Simulation summary

| Compound | Symmetry | System | Theory | Result | experiment |
|---|---|---|---|---|---|
| VW2Si3C6 | P3m1, trigonal | - | PBEsol | formation energy 0.20 eV/atom | - |
| AlB2-type niobium diboride | - | - | r2SCAN+SOC | formation energy -0.76 eV/atom | formation enthalpy = -247 kJ/mol (298 K, oxygen bomb calorimetry) |
| tantalum disilicide (TaSi2) | Pnma, orthorhombic | - | r2SCAN | density of states within about 0.4 eV of the Fermi level 0.374 states/eV per atom | - |
| ordered Ga0.5Al0.25In0.25P0.25As0.75 | Pm, monoclinic | 3 + 3 superlattice | PBEsol | volume 23.4 Å³/atom | - |